Simulation summary

crystal; symmetry; system; theory; remark; result; experiment
Ni6Ge2P; #189; +2% biaxial strain in the (0001) plane; SevenNet-l3i5 (machine-learned potential); -; atomic volume 11.7 Å³/atom; -
TiHf2NbO8; Cmm2; -; DFT-PBEsol; -; "density 7.389 g/cm3; average distance from each atom to its closest neighbor 2.007 Å; lattice constant a 6.696 Å; b-axis length 6.747 Å; c lattice constant 6.225 Å; Ti-site bond length averaged over the 6 nearest neighbours 2.006 Å"; -
B2 potassium iodide; -; -; GW (G₀W₀@LDA); -; calculated VBM–CBM gap 5.09 eV; KI (rocksalt, Fm-3m): band gap = 6.3 eV (80 K, direct, Γ15(3/2)-Γ1 interband threshold, optical absorption)
Pb2HfSnO6; #123; -; SevenNet-0 (machine-learned potential); -; atomic volume 14.2 Å³/atom; -
TaVO5; I4mm; -; PET-MAD-S 1.6 (machine-learned potential); -; frequency of the lowest Γ-point optical mode (negative values denote imaginary frequencies) -200.8 1/cm; -
HfTaN2; #123; -; DFT-PBEsol; -; atomic volume 10.9 Å³/atom; -
HAlO2; Pmn21; -; PET-OMAD-S (machine-learned potential); -; K0 173 GPa; bulk modulus = 162.9 GPa (single crystal, Brillouin scattering)
scandium aluminate; #155; -; DFT (LDA); -; formation energy per atom -3.64 eV atom⁻¹; -
CdMnS2; Cm; -1.2% uniaxial strain along [100]; DFT (LDA); -; effective mass of electrons 0.24 m_e; -
In2AlAs2Sb; #156; at 3 GPa; DFT-r2SCAN; -; "lattice constant a 4.246 Å; c lattice constant 10.51 Å; density 5.344 g/cm3; average distance from each atom to its closest neighbor 2.579 Å"; -
magnesium germanium nitride; #166; +2% biaxial strain in the (0001) plane; DFT-PBEsol; -; "E_strained − E_unstrained 12.40 meV atom⁻¹; avg. in-plane stress (+ = tension) 10.06 GPa"; -
ZnInMnO4; #74; -; DFT-r2SCAN; -; maximum spin magnetic moment on a single atom 3.770 μB; -
HfZrSi2O8; #119; -; PBE0; -; calculated VBM–CBM gap 7.41 eV; -
Bi3SbSTe5; #1; -; GLLB-SC; -; calculated smallest valence-to-conduction band gap at the same k-point 0.703 eV; -
Pb2BiPO6; P4/mmm; -; MACE-MPA-0 (machine-learned potential); without LO-TO splitting; ω_max(Γ) 995 1/cm; -
Na4MgAu; #97; +3% biaxial strain in the (110) plane; MACE-MPA-0 (machine-learned potential); -; "E_strained − E_unstrained 5.716 meV atom⁻¹; avg. in-plane stress (+ = tension) 0.996 GPa"; -
AgCu4Al5; #12; +2.4% uniaxial strain along [010]; DFT-PBE; -; atomic volume 15.0 Å³/atom; -
Cu2ZnO4; #141; -; DFT-PBE; -; calculated smallest valence-to-conduction band gap at the same k-point 0.499 eV; -
Ba2PbBi2; #36; -; PET-OMat-S (machine-learned potential); -; frequency of the lowest Γ-point optical mode (negative values denote imaginary frequencies) 26.80 1/cm; -
ScTaH2; Pmmm; +1.5% biaxial strain in the (001) plane; SCAN; -; "D(E) averaged from about 0.2 eV below to about 0.2 eV above EF 0.344 states/eV per atom; Fermi velocity averaged over the Fermi surface 3.801 10⁵ m/s"; -
HgMg3S2Se2; P3m1; -; DFT-PBEsol; -; formation energy per atom -1.00 eV atom⁻¹; -
In2PAs; #122; -; DFT-PBE; -; K0 54 GPa; -
ScInGaAlO6; #146; +1.5% biaxial strain in the (0001) plane; PET-OMAD-S (machine-learned potential); -; atomic volume 10.6 Å³/atom; -
RuCo5; #10; +1% uniaxial strain along [010]; DFT-r2SCAN; -; total magnetic moment per atom 1.71 μB per atom; -
Al2AsSb; #8; +0.8% biaxial strain in the (100) plane; DFT-PBEsol; -; "lattice constant a 21.71 Å; b-axis length 4.226 Å; c lattice constant 7.311 Å; density 3.953 g/cm3; average distance from each atom to its closest neighbor 2.534 Å; d_min(Sb–first shell) 2.614 Å"; -
V2NbMoO8; #65; -; DFT-PBE; -; "lattice constant a 6.631 Å; b-axis length 6.763 Å; c lattice constant 5.819 Å; density 5.329 g/cm3; average distance from each atom to its closest neighbor 1.970 Å"; -
CoPt2NiSi4; #6; -; SevenNet-0 (machine-learned potential); -; "G_VRH 41.78 GPa; Hill-averaged Young's modulus 115.9 GPa; Poisson's ratio (Voigt–Reuss–Hill average) 0.387; polycrystalline P-wave velocity 4.921 km s⁻¹; shear sound speed (polycrystalline) 2.111 km s⁻¹; ΘD (elastic) 296.6 K"; -
sodium manganese dioxide; #2; -3.6% biaxial strain in the (001) plane; DFT-r2SCAN; -; total magnetic moment per atom 0.00 μB per atom; -
Sc3In2N5; I4/mmm; -2% biaxial strain in the (001) plane; PET-OMat-S (machine-learned potential); without LO-TO splitting; ω_max(Γ) 582 1/cm; -
NaBiSe2; R-3m; on the lattice of AgBiSe2; HSE06@PBE; -; calculated smallest valence-to-conduction band gap at the same k-point 1.537 eV; -
SnO2; -; sheet; HSE03; -; calculated VBM–CBM gap 3.84 eV; -
B20 ruthenium monosilicide; -; -; DFT-PBEsol; -; calculated smallest valence-to-conduction band gap at the same k-point 0.341 eV; band gap = 0.31 eV (activated resistivity)